Task: estimate the DFT-PBEsol result for Cu2PbO2 [C2/c, no. 15] (shear strain of +1.12% between the [001] and [010] directions).
Answer: E(ε) − E(0) 0.126 meV/atom and shear stress component 0.244 GPa

Task: estimate the DFT (LDA) result for AlBAs2 [P-3m1, no. 164].
Answer: D(E) averaged from about 0.2 eV below to about 0.2 eV above E_F 0.328 states/eV per atom

Task: estimate the PET-MAD-S 1.6 (machine-learned potential) result for MgZnO2 [Pmn21] (-1.6% uniaxial strain along [001]).
Answer: lowest zone-center optical phonon frequency (negative if imaginary) 77.66 1/cm

Task: estimate the HSE06@PBE result for GaAl2P2N [Imm2, no. 44].
Answer: calculated smallest valence-to-conduction band gap at the same k-point 1.640 eV

Task: estimate the SevenNet-l3i5 (machine-learned potential) result for HfTaC2 [P4/mmm].
Answer: C44 142.8 GPa, ν_VRH 0.253, longitudinal wave velocity of the polycrystalline aggregate 6.186 km s⁻¹, transverse wave speed c_T in a polycrystalline solid 3.557 km s⁻¹ and Debye temperature from elastic wave velocities 516.0 K

Task: estimate the DFT (LDA) result for lanthanum oxyselenide [P-3m1, no. 164].
Answer: calculated energy band gap 2.27 eV

Q: What does PET-OMAD-S (machine-learned potential) give for YSc2InN4 [Pmm2] (+1% biaxial strain in the (001) plane)?
A: The E(ε) − E(0) is 2.896 meV/atom and the mean in-plane stress σ_∥ (positive = tensile) is 3.729 GPa.

Q: What does GFN1-xTB (tight binding) give for GaAlP2 [P3m1, no. 156] (uniaxial [0001] strain of -1.6%) (remark: without LO-TO splitting)?
A: The top zone-centre optical mode is 371 1/cm.

Task: estimate the DFT (LDA) result for As4S3Te3 [C2/m, no. 12].
Answer: mean atomic volume 23.8 Å³ per atom

Q: What does PBE+D3(BJ) give for TaMoSe4 [Pmmn] (-1.5% biaxial strain in the (010) plane)?
A: The unit cell dimension a is 3.302 angstrom, the b is 12.65 angstrom, the lattice constant c is 5.733 angstrom, the density ρ is 8.222 g/cm3, the avg. NN distance r_NN is 2.544 angstrom and the minimum distance from Mo to its nearest neighbors is 2.537 angstrom.

Task: estimate the PET-OMAD-S (machine-learned potential) result for LaIrP [I4_1md, no. 109] ((110) biaxial strain, ε = -0.75%) (remark: without LO-TO splitting).
Answer: top zone-centre optical mode 350 1/cm

Task: estimate the DFT-r2SCAN result for Sn2PbSi2 [R3m, no. 160].
Answer: D(E) averaged from about 0.2 eV below to about 0.2 eV above E_F 0.092 states/eV per atom

Q: What does DFT-PBE give for ScNbN2O [Cmmm, no. 65] (uniaxial [010] strain of -1%) (remark: without LO-TO splitting)?
A: The top zone-centre optical mode is 836 1/cm.

Q: What does DFT (LDA) give for AlAs [P63/mmc] (remark: without LO-TO splitting)?
A: The top zone-centre optical mode is 439 1/cm.
When AlAs (zinc blende, F-43m) is measured, the highest zone-centre phonon is 363 cm⁻¹ (Raman).

Q: What does optB88-vdW give for ScInO3 [Cm, no. 8]?
A: The calculated energy band gap is 2.49 eV.

Q: What does AM05 give for Mn3PtNi2Sb3 [P3m1, no. 156] ((0001) biaxial strain, ε = -3%)?
A: The D(E) averaged from about 0.2 eV below to about 0.2 eV above E_F is 0.233 states/eV per atom, the spin polarisation near the Fermi level is 85.15 % and the max. atomic spin moment m_s is 3.585 μ_B.

Q: What does PET-OMAD-S (machine-learned potential) give for Zr5Nb2N7 [C2/m, no. 12]?
A: The bulk modulus K is 252 GPa.

Task: estimate the PBE0@PBE result for Pb2ZrSnO6 [R3m, no. 160].
Answer: calculated energy band gap 5.11 eV

Q: What does DFT-PBE give for wurtzite BeTe [P63mc] (-3.6% biaxial strain in the (0001) plane)?
A: The ε(0) is 8.3.

Q: What does DFT-PBE give for WC-type hafnium nitride?
A: The E_form is -1.32 eV/atom.
Measurements on HfN (cubic, Fm-3m) find a formation enthalpy of -88.24 kcal/mol.

Task: estimate the DFT-r2SCAN result for Hf3Ti3Al6C10 [P3m1, no. 156] (at 10 GPa).
Answer: mean atomic volume 10.8 Å³ per atom

Q: What does MACE-MPA-0 (machine-learned potential) give for AgNiCu2 [R-3m, no. 166]?
A: The lowest zone-center optical phonon frequency (negative if imaginary) is 62.14 1/cm.

Q: What does MACE-MPA-0+D3(BJ) (machine-learned potential) give for magnesium germanium nitride [R3m, no. 160]?
A: The Voigt–Reuss–Hill shear modulus is 65.07 GPa, the Young's modulus (Voigt–Reuss–Hill average) is 167.4 GPa, the C11 is 248.8 GPa, the C12 is 79.23 GPa, the C13 is 55.21 GPa and the C33 is 299.2 GPa.

Task: estimate the SCAN result for willemite-II Si3N4 [I-43d] (-1% biaxial strain in the (111) plane).
Answer: mean atomic volume 9.4 Å³ per atom
In experiments on unstrained Si3N4 (P63/m), the volume is 10.39 Å³/atom (200 K, diffraction).